{"formula": "ZrO2", "sg": "P4_2/nmc, tetragonal", "measured": "volume = 11.13 Å³/atom (diffraction)", "xc": "vdW-DF-cx", "average volume per atom [Å3/atom]": 11}
{"formula": "Ag", "sg": "Fm-3m, cubic", "measured": "volume = 16.87 Å³/atom (diffraction)", "xc": "PBEsol", "average volume per atom [Å3/atom]": 17}
{"formula": "ordered Cd0.5Zn0.5S", "sg": "P-4m2, tetragonal", "case": "same cell size and shape as CdZnSe2", "xc": "PBE", "calculated minimum direct band gap [eV]": 0.884}
{"formula": "ReIrCu2N6", "sg": "R-3", "case": "at 4 GPa", "xc": "PBEsol", "average DOS within approximately ±0.2 eV of the Fermi level [states/eV per atom]": 0.585}
{"formula": "TiWSi4", "sg": "Amm2", "case": "+1% uniaxial strain along [100]", "xc": "PBEsol", "largest Ti–ligand distance in the first coordination shell [Å]": 2.676, "avg. transverse strain εT [%]": -0.346}
{"formula": "MnTe", "case": "nanosheet", "xc": "LDA", "remark": "doubtful", "average DOS within approximately ±0.2 eV of the Fermi level [states/eV per atom]": 0.746}
{"formula": "wurtzite ZnSe", "sg": "P63mc", "measured": "ZnSe (F-43m): shear modulus = 29 GPa (polycrystal, 298 K); ZnSe (zincblende, F-43m): Young's modulus = 67 GPa", "xc": "Stillinger-Weber (force field)", "modulus of rigidity (Hill average) [GPa]": 27.07, "Hill Young's modulus EH [GPa]": 70.99, "elastic tensor component C11 [GPa]": 100.5, "elastic tensor component C12 [GPa]": 45.33, "elastic tensor component C13 [GPa]": 42.42, "elastic tensor component C33 [GPa]": 103.2}
{"formula": "TaLi3O4", "sg": "Pmn2_1, orthorhombic", "case": "uniaxially strained by +1% along [001]", "xc": "PBE", "me* [mₑ]": 0.69}
{"formula": "VHf7", "sg": "P-6m2, hexagonal", "case": "+2% (0001) biaxial strain", "xc": "PET-OMAD-S (machine-learned potential)", "energy relative to the unstrained structure [meV/atom]": 8.024, "average in-plane stress (tensile positive) [GPa]": 3.194}
{"formula": "InGaAlP3", "sg": "P3m1", "xc": "PBEsol", "me* [mₑ]": 0.13}
{"formula": "Hf2LaKO6", "sg": "Amm2, orthorhombic", "xc": "MACE-MPA-0 (machine-learned potential)", "formation energy per atom [eV atom⁻¹]": -3.5}
{"formula": "zinc-blende CdTe", "sg": "F-43m", "measured": "band gap = 1.5 eV (zinc blende)", "xc": "HSE06", "calculated band-gap energy [eV]": 1.4}
{"formula": "Co7Mo3Nb3", "sg": "R3m, rhombohedral", "xc": "MACE-MPA-0 (machine-learned potential)", "formation energy per atom [eV atom⁻¹]": -0.1}
{"formula": "WSSe", "sg": "P-3m1, trigonal", "measured": "WSSe (P3m1): optical gap = 1.89 eV (film, 1 layer, 4 K, reflectance contrast and photoluminescence)", "xc": "r2SCAN+SOC", "calculated band-gap energy [eV]": 0.8}
{"formula": "Sc4N3F3", "sg": "C2, monoclinic", "xc": "PET-MAD-S 1.6 (machine-learned potential)", "compression modulus [GPa]": 131}
{"formula": "PtCuAlAs", "sg": "Pmn21", "xc": "PBE", "formation energy per atom [eV atom⁻¹]": -0.3}
{"formula": "BeNaSb", "sg": "P6_3/mmc, hexagonal", "case": "(0001) biaxial strain, ε∥ = -2.4%, ε⊥ = 0", "xc": "r2SCAN", "calculated band-gap energy [eV]": 1.0}
{"formula": "InAlN2", "sg": "R-3m", "xc": "PET-MAD-S 1.6 (machine-learned potential)", "remark": "without LO-TO splitting", "highest-frequency Γ mode without LO–TO splitting [cm⁻¹]": 695}
{"formula": "TaPb2FeO6", "sg": "Fm-3m, cubic", "case": "+1% (111) biaxial strain", "xc": "WC", "remark": "doubtful", "net spin moment [μ_B/atom]": 0.5}
{"formula": "HfTiN", "sg": "Cmmm", "case": "+3% biaxial strain in the (001) plane", "xc": "PBEsol", "average DOS within approximately ±0.2 eV of the Fermi level [states/eV per atom]": 0.468, "energy relative to the unstrained structure [meV/atom]": 31.98, "average in-plane stress (tensile positive) [GPa]": 12.10}
{"formula": "Cd2Ca2SbAsI2", "sg": "Fmm2, orthorhombic", "case": "shear strain of +1.2% between the [001] and [100] directions", "xc": "SevenNet-0 (machine-learned potential)", "energy relative to the unstrained structure [meV/atom]": -1.517, "shear stress component [GPa]": -0.104}
{"formula": "ordered Mg0.25Zn0.75Se0.5Te0.5", "sg": "Pm, monoclinic", "xc": "MACE-MPA-0 (machine-learned potential)", "lowest optical phonon frequency at Γ (imaginary shown as negative) [cm⁻¹]": 46.41}
{"formula": "MoWN3F3", "sg": "Cm, monoclinic", "case": "+1.2% (100) biaxial strain", "xc": "PBEsol", "a [Å]": 7.791, "length of lattice vector b [Å]": 8.080, "c [Å]": 3.991, "calculated density [g/cc]": 5.007, "mean nearest-neighbor separation [Å]": 1.857, "minimum distance from N to its nearest neighbors [Å]": 1.698}
{"formula": "cubic TiSrO3", "case": "same cell size and shape as BaTiO3", "measured": "unstrained TiSrO3 (cubic perovskite, Pm-3m): smallest direct gap = 3.75 eV (Γ-Γ)", "xc": "AM05", "calculated minimum direct band gap [eV]": 2.032}